Simulation summary

## In2 Se1 Te1 (R3m), nanosheet, 2L
r2SCAN+D3(BJ) results
remark: doubtful
conduction band minimum below the vacuum level: 4.10 eV

## Al1 H1 Sn1 Sr1 (11-20) surface (P3m1), 8.9-Å-thick slab
GGA-PBEsol results
conduction band minimum below the vacuum level: 3.63 eV

## BAlP2 (R3m), (11-20) surface, 7.0 Å film
HSE results
conduction band minimum below the vacuum level: 4.34 eV

## InGaAl2Sb4 (Cm), (010) surface, 8.8 Å film
GGA-PBEsol results
conduction band minimum below the vacuum level: 4.09 eV

## TiPdSi (F-43m), (110) surface, 8.2 Å film
WC results
conduction band minimum below the vacuum level: 3.74 eV

## wurtzite zinc monoxide (11-20) surface (P6_3mc), 9.9-Å-thick slab
HSE06@PBE results
conduction band minimum below the vacuum level: 4.75 eV
expt.: electron affinity = 4.38 eV ((11-20) face)

## hexagonal trisodium bismuthide (0001) surface (P6_3/mmc), 19.2-Å-thick slab
r²SCAN results
conduction band minimum below the vacuum level: 2.44 eV

## HfS2 (hafnium(IV) sulfide), nanosheet
GGA-PBEsol results
conduction band minimum below the vacuum level: 5.92 eV

## Ge2 S1 Te1 (010) surface (Cm), 13.9-Å-thick slab
HSE03 results
conduction band minimum below the vacuum level: 4.02 eV

## Bi1 Sb3 Se4 Te2 (Pm), nanosheet, 1L
SCAN results
conduction band minimum below the vacuum level: 4.77 eV

## chalcopyrite MgSiP2 (I-42d), (110) surface, 16.2 Å film
GGA-PBE results
conduction band minimum below the vacuum level: 4.27 eV

## Ag1 Na1 O1 (110) surface (F-43m), 8.1-Å-thick slab
r²SCAN results
conduction band minimum below the vacuum level: 3.23 eV

## 3R-molybdenum(IV) selenide, nanosheet, 1L
optB88-vdW results
conduction band minimum below the vacuum level: 4.02 eV

## Ge3 S1 Se1 Te1 (010) surface (Cm), 5.9-Å-thick slab
HSE06@PBE results
conduction band minimum below the vacuum level: 4.04 eV

## zinc-blende SiGe (110) surface, d_slab = 21.8 Å, hydrogen termination
HSE06@PBE results
conduction band minimum below the vacuum level: 3.41 eV

## chalcopyrite copper aluminum selenide (110) surface (I-42d), 6.0-Å-thick slab
GGA-PBE results
conduction band minimum below the vacuum level: 4.74 eV

## Ge1 N4 Si2 (010) surface (P2_1/m), 5.9-Å-thick slab
r²SCAN results
conduction band minimum below the vacuum level: 4.38 eV

## alpha-Ga2O3 (R-3c), (0001) surface, 9.0 Å film
SCAN results
conduction band minimum below the vacuum level: 3.67 eV
expt.: Ga2O3 (C2/m): electron affinity = 4 eV (approximate)

## Ge5 Si1 (100) surface (Imm2), d_slab = 4.0 Å, hydrogen termination
GGA-PBEsol results
conduction band minimum below the vacuum level: 2.99 eV

## As1 Ga6 P3 Sb2 (100) surface (C2), 18.4-Å-thick slab
GGA-PBEsol results
conduction band minimum below the vacuum level: 4.06 eV

## Janus SnSSe (P3m1), nanosheet, 1L
HSE results
remark: doubtful
conduction band minimum below the vacuum level: 5.19 eV

## BaSnS2 (P21/c), (010) surface, 18.0 Å film
PBE+D3 results
conduction band minimum below the vacuum level: 1.85 eV

## ZrTiO4 (Pmn21), (100) surface, 3.9 Å film
HSE results
conduction band minimum below the vacuum level: 2.72 eV

## Ge1 Si3 Sn2 (100) surface (I-4m2), d_slab = 4.1 Å, hydrogen termination
GGA-PBEsol results
conduction band minimum below the vacuum level: 3.50 eV